Simulation summary

Q: What does HSE06 give for wurtzite AlN [P63mc] (+2.25% shear strain between [11-20] and [1-100])?
A: The calculated smallest direct gap is 5.614 eV, the hole mass (harmonic mean over directions) is 0.676 m_e, the energy relative to the unstrained cell is 2.199 meV/atom and the shear stress is 2.992 GPa.
Measurements on unstrained AlN (P63mc) find a band gap of 6.0 eV (direct).

Q: What does DD-r2SCANH give for SnC₂N₂Se₂ [P1̄, No. 2] (at the lattice parameters of SnC₂N₂S₂)?
A: The calculated smallest direct gap is 3.196 eV.

Q: What does r2SCAN0 give for Cu₄Cd₂SnSiS₂Se₆ [Cm, No. 8] ([001] axis strained uniaxially by +1%)?
A: The calculated smallest direct gap is 2.104 eV.

Task: estimate the HSE12s result for Hf₂Zr₂Se₇Te [Cm, No. 8] ([001] axis strained uniaxially by +1%).
Answer: calculated smallest direct gap 0.370 eV

Task: estimate the HSE06+D3(BJ) result for CdAl2GeO6 [P-3m1] (on the lattice of ZnAl2GeO6).
Answer: calculated smallest direct gap 0.781 eV

Q: What does r2SCANh give for C₂₈H₁₄O₆ [P2₁/c, No. 14] (at a pressure of 4 GPa)?
A: The calculated smallest direct gap is 0.986 eV.

Task: estimate the SCAN result for BaCaTi₂O₆ [Amm2, No. 38] ((010) biaxial strain, ε = +3%).
Answer: calculated smallest direct gap 2.845 eV

Task: estimate the DD-RSH-CAM result for chalcopyrite CuBSe₂ (at a pressure of 12 GPa).
Answer: calculated smallest direct gap 2.277 eV

Task: estimate the evGW0@r2SCAN result for rock-salt KBr [Fm-3m] (+1.5% uniaxial strain along [111]).
Answer: calculated smallest direct gap 7.716 eV
Experimentally, unstrained KBr (Fm-3m) has a band gap of 7.4 eV.

Q: What does r2SCAN0 give for LiNbRhIn [F-43m] (on the lattice of LiNbRhAl)?
A: The calculated smallest direct gap is 2.319 eV.

Q: What does r2SCAN give for SrAu2SnSe4 [I222]?
A: The calculated smallest direct gap is 1.275 eV.

Task: estimate the HSE06 result for Cd5Hg2S7 [R3m].
Answer: calculated smallest direct gap 1.368 eV

Task: estimate the r2SCAN+D3(BJ) result for C₃H₅N₉ [P1̄, No. 2] (at a pressure of 4.5 GPa).
Answer: calculated smallest direct gap 3.320 eV

Task: estimate the SCAN0 result for stannite Cu₂CdSnS₄ [I4̄2m, No. 121] ([110] axis strained uniaxially by +1%).
Answer: calculated smallest direct gap 1.988 eV
Experimentally, unstrained Cu2CdSnS4 (tetragonal, I-42m) has a band gap of 1.4 eV.

Q: What does HSE06+D3 give for C6H14S5 [C2] (at 3 GPa)?
A: The calculated smallest direct gap is 4.958 eV and the hole mass (harmonic mean over directions) is 1.421 m_e.

Q: What does HSE12s give for C2H12Ga2N2 [P21/c]?
A: The calculated smallest direct gap is 6.142 eV.

Q: What does HSE06 give for YLuN₂ [P3̄m1, No. 164]?
A: The calculated smallest direct gap is 1.601 eV.

Task: estimate the HSE06 result for open-framework Si (Si24) [Cmcm, No. 63] ([001] axis strained uniaxially by +0.8%).
Answer: calculated smallest direct gap 1.137 eV, hole mass (harmonic mean over directions) 0.292 m_e, energy relative to the unstrained cell 0.586 meV/atom and uniaxial stress, positive in tension 1.111 GPa
In the lab, unstrained Si (Cmcm) shows a smallest direct gap of 1.51 eV (single crystal, optical absorption). In the lab, unstrained Si (Fd-3m) shows a hole mass of 0.49 m_e (300 K).

Q: What does HSE06 give for InAl6BN8 [P3m1]?
A: The calculated smallest direct gap is 2.578 eV and the hole mass (harmonic mean over directions) is 0.785 m_e.

Q: What does r2SCAN give for GeC [P3m1, No. 156] (remark: doubtful: the cell isn't fully relaxed)?
A: The calculated smallest direct gap is 3.600 eV.

Task: estimate the HSE06+D3(BJ) result for C₅H₇N₃O₃ [P2₁/c, No. 14] (at a pressure of 4 GPa).
Answer: calculated smallest direct gap 3.058 eV

Q: What does HSE06 give for Sr2As2O2Se3 [C2/m] (on the lattice of Sr2Sb2O2Se3)?
A: The calculated smallest direct gap is 1.601 eV.

Q: What does PBEsol give for CaPb₂Te₃ [Immm, No. 71] (under uniaxial strain of +1% in the [010] direction, other dimensions fixed)?
A: The calculated smallest direct gap is 1.278 eV.

Task: estimate the M08-HX result for NaBaLaBr₆ [P3, No. 143] ((0001) biaxial strain, ε = +1%).
Answer: calculated smallest direct gap 7.118 eV